According to DFT-HSE06, Pd2AgCu3 (space group I4/mmm) (ordering with I4/mmm symmetry, 56% of pairs unlike) has a DOS within ~0.4 eV of E_F of 0.177 states/eV per atom. At the optPBE-vdW level, Mg4La4BiAs3O2 (space group Amm2) shows a DOS within ~0.4 eV of E_F of 0.487 states/eV per atom. At the DFT-r2SCAN level, Nb5B6 (space group Cmmm) (+1% biaxial strain parallel to (001), zero out-of-plane strain) shows a DOS within ~0.4 eV of E_F of 0.279 states/eV per atom, an E(ε) − E(0) of 4.428 meV/atom and an average of the two in-plane principal stresses (tension taken as positive) of 6.561 GPa. At the optB86b-vdW level, NpGa3 (space group P4/mmm) (under uniaxial strain of +1.5% in the [110] direction) (remark: not the ground state) shows a DOS within ~0.4 eV of E_F of 1.663 states/eV per atom and a largest single-site spin moment (m_max) of 3.478 μB. In the lab, unstrained NpGa3 (Pm-3m) shows an ordered moment of 1.56 μB (polycrystal, for Np, 237Np Mössbauer hyperfine field). At the v2-sregTM level, SrLa3Mg4 (space group P4/mmm) shows a DOS within ~0.4 eV of E_F of 1.078 states/eV per atom. At the DFT-PBEsol level, tenorite (cupric oxide) (remark: doubtful: it relaxed to a cell whose proportions differ from the given one's by over 8%) shows a DOS within ~0.4 eV of E_F of 0.568 states/eV per atom. At the DFT (LDA) level, LiFeO2 (space group I41/amd) (spins parallel) shows a DOS within ~0.4 eV of E_F of 0.686 states/eV per atom, a spin polarisation near the Fermi level of -52.42 % and a largest single-site spin moment (m_max) of 2.277 μB. Experimentally, LiFeO2 (tetragonal, I41/amd) has an ordered moment of 4.5 μB (for Fe, 77 K). At the DFT-PBEsol level, ZrMoSn2S8 (space group C2/m) (under uniaxial strain of -1.2% in the [100] direction) shows a DOS within ~0.4 eV of E_F of 0.449 states/eV per atom, an E(ε) − E(0) of 0.770 meV/atom and an axial stress under uniaxial loading (tensile positive) of -0.788 GPa. According to DFT (LDA), Ti2VReS8 (space group Imm2) has a DOS within ~0.4 eV of E_F of 0.313 states/eV per atom. According to DFT-r2SCAN, HfAgF6 (space group P4/mmm) (ordering with P4/mmm symmetry, 33% of pairs unlike) has a DOS within ~0.4 eV of E_F of 0.125 states/eV per atom. At the DFT-PBEsol level, Mg2Ge2P3As (space group Amm2) (P1 order with 50% unlike pairs) shows a DOS within ~0.4 eV of E_F of 0.206 states/eV per atom and a total-energy difference E − E(ordered C2) of 115.8 meV/atom. According to optPBE-vdW, Cu4Ag3In3Sn2 (space group R3m) has a DOS within ~0.4 eV of E_F of 0.339 states/eV per atom. According to DFT-PBEsol, HfPtCuIn (space group P4_222) has a DOS within ~0.4 eV of E_F of 0.494 states/eV per atom and a total-energy difference E − E(ordered F-43m) of 125.9 meV/atom. At the OFR2 level, TiNbAl6 (space group Cmmm) shows a DOS within ~0.4 eV of E_F of 0.323 states/eV per atom. At the DFT-PBEsol level, MnRhAsO (space group Pmmn) (90-degree spiral spin configuration) shows a DOS within ~0.4 eV of E_F of 0.466 states/eV per atom, a largest single-site spin moment (m_max) of 3.827 μB and an energy difference ΔE with respect to the FM-initialised solution of -37.90 meV per Mn atom. According to HISS, HfPd9Ga2 (space group P4/mmm) has a DOS within ~0.4 eV of E_F of 0.360 states/eV per atom. According to DFT-PBEsol, Ti4Mn3Fe (space group P4/mmm) has a DOS within ~0.4 eV of E_F of 1.052 states/eV per atom. According to DFT-r2SCAN, ordered NbSn1.5Ge0.5 (space group Fdd2) (under uniaxial strain of -1.2% in the [001] direction) has a DOS within ~0.4 eV of E_F of 0.484 states/eV per atom, an E(ε) − E(0) of 1.244 meV/atom and an axial stress under uniaxial loading (tensile positive) of -1.735 GPa. According to DFT-r2SCAN, ScNbMnFe (space group P4/nmm) has a DOS within ~0.4 eV of E_F of 1.010 states/eV per atom, a spin polarisation near the Fermi level of -40.22 % and a largest single-site spin moment (m_max) of 1.832 μB. According to r²SCAN+SOC, dicobalt phosphide (Co2P) (space group Fm-3m) has a DOS within ~0.4 eV of E_F of 0.590 states/eV per atom. According to DFT-PBEsol, Au3AgIn3Bi2 (space group C222_1) (at the lattice parameters of Au3AgIn3Sb2) has a DOS within ~0.4 eV of E_F of 0.347 states/eV per atom. According to DFT-PBEsol, MnAu5 (space group Pmmn) (+2.4% biaxial strain parallel to (100), zero out-of-plane strain) has a DOS within ~0.4 eV of E_F of 0.385 states/eV per atom, a spin polarisation near the Fermi level of -26.77 %, a largest single-site spin moment (m_max) of 4.022 μB and an average of the two in-plane principal stresses (tension taken as positive) of 6.970 GPa. At the DFT-PBEsol level, Pt4Ag2InGa (space group P4/mmm) (+2% biaxial strain in the (001) plane) shows a DOS within ~0.4 eV of E_F of 0.288 states/eV per atom, an E(ε) − E(0) of 6.088 meV/atom and an average of the two in-plane principal stresses (tension taken as positive) of 3.140 GPa. At the rVV10 level, VTeS (space group P2/m) (no spin) shows a DOS within ~0.4 eV of E_F of 0.737 states/eV per atom and an energy difference E − E_FM (reference initialized as FM) of 22.04 meV per V atom.